Computed values

Ru substituting for Pt in PtCu3 [Pm-3m] (1 in 8) was studied in N12, where its N(E) within ~0.4 eV of E<sub>F</sub> equals 0.524 states/eV per atom, its spin polarization near the Fermi level equals -3.40 %, its total magnetic moment per cell equals 0.739 Bohr magnetons and its maximum atom-resolved spin moment equals 0.487 Bohr magnetons. Within r²SCAN+D3(BJ), the (110) surface plane of CuO<sub>6</sub>Y<sub>3</sub> [P-1, triclinic] (8.6 Å thick layer) is found to have an ionization energy of 5.68 eV. A substitutional Cd impurity at the Zn site (next to 4 Se) in SSe<sub>3</sub>Zn<sub>4</sub> [P-4m2, tetragonal] (substituted fraction x = 1/16) was studied in DFT (PBEsol), where its calculated widest gap in the density of states around E<sub>F</sub> equals 1.293 eV and its calculated HOMO-LUMO gap equals 1.293 eV. Within BEEF-vdW, a substitutional vanadium impurity at the Zr site in zirconium trisulfide [P2<sub>1</sub>/m, monoclinic] (substituted fraction x = 1/8) is found to have a total magnetic moment per cell of 0.999 Bohr magnetons and a maximum atom-resolved spin moment of 1.088 Bohr magnetons. In the lab, undoped Cl2O5Sb4 (monoclinic, P21/c) shows a band gap of 3.37 eV (powder, UV-vis diffuse reflectance). A substitutional S impurity at the Cl site in Cl<sub>2</sub>O<sub>5</sub>Sb<sub>4</sub> [P2<sub>1</sub>/c, monoclinic] (substituted fraction x = 1/8) was studied in DD-RSH-CAM, where its calculated widest gap in the density of states around E<sub>F</sub> equals 2.173 eV, its calculated HOMO-LUMO gap equals 2.101 eV, its total magnetic moment per cell equals 1 Bohr magnetons and its maximum atom-resolved spin moment equals 0.346 Bohr magnetons. NbPt4Pd2 [C2/m] was studied in DFT (r2SCAN), where its N(E) within ~0.2 eV of E<sub>F</sub> equals 0.730 states/eV per atom. Within hybrid DFT (HSE06), atokite (Pd<sub>3</sub>Sn) (remark: doubtful: it includes the strain energy of another functional's geometry) is found to have an enthalpy of formation of -0.67 eV/atom. The (010) surface plane of LiSSb [P2<sub>1</sub>/m, monoclinic] (15.2 Å thick layer) was studied in HISS+SOC (remark: doubtful), where its E<sub>vac</sub> − E<sub>F</sub> equals 4.40 eV. Within hybrid DFT (HSE06), the (11-20) surface plane of MgO<sub>3</sub>Zn<sub>2</sub> [P-3m1, trigonal] (9.0 Å thick layer) is found to have a surface energy per unit area of 1.82 J m-2. A neutral C interstitial in Cs2LiCoC6N6 [Fm-3m] (32-atom cell) was studied in DFT (PBEsol) (remark: doubtful: two programs disagree under PBEsol), where its maximum atom-resolved spin moment equals 1.334 Bohr magnetons. Within r²SCAN+D3(BJ), a substitutional Re impurity at the Nb site in 2H-niobium disulphide (with 25% rhenium) is found to have a lattice constant a of 3.312 Å, a c-axis lattice parameter of 11.71 Å, a mean distance between the dopant and its 6 nearest neighbours of 2.397 Å and a change in average atomic volume of -2.957 %. Within HSEsol, CuSc<sub>2</sub>Si<sub>3</sub> [Fmmm, orthorhombic] is found to have a N(E) within ~0.4 eV of E<sub>F</sub> of 0.260 states/eV per atom. Within hybrid DFT (HSE06), the (11-20) surface plane of As<sub>2</sub>BaCa [P-6m2, hexagonal] (11.8 Å thick layer) is found to have an ionization energy of 2.99 eV. The neutral Au vacancy (next to 5 Au, 4 In and 1 Sn) in Au<sub>6</sub>In<sub>2</sub>Sn [C2/m, monoclinic] (supercell of 27 atoms) was studied in DFT (PBEsol), where its average outward movement of the atoms coordinating the defect site equals -0.021 Å and its maximum host-atom displacement equals 0.275 Å. Within DFT (PBEsol), CoIrNiW [Ama2, orthorhombic] is found to have a total magnetic moment per atom of 0.09 Bohr magnetons per atom. The (010) surface plane of CsH<sub>3</sub>Na<sub>2</sub> [Immm, orthorhombic] (9.5 Å thick layer) was studied in DFT (PBEsol), where its ionization energy equals 3.94 eV.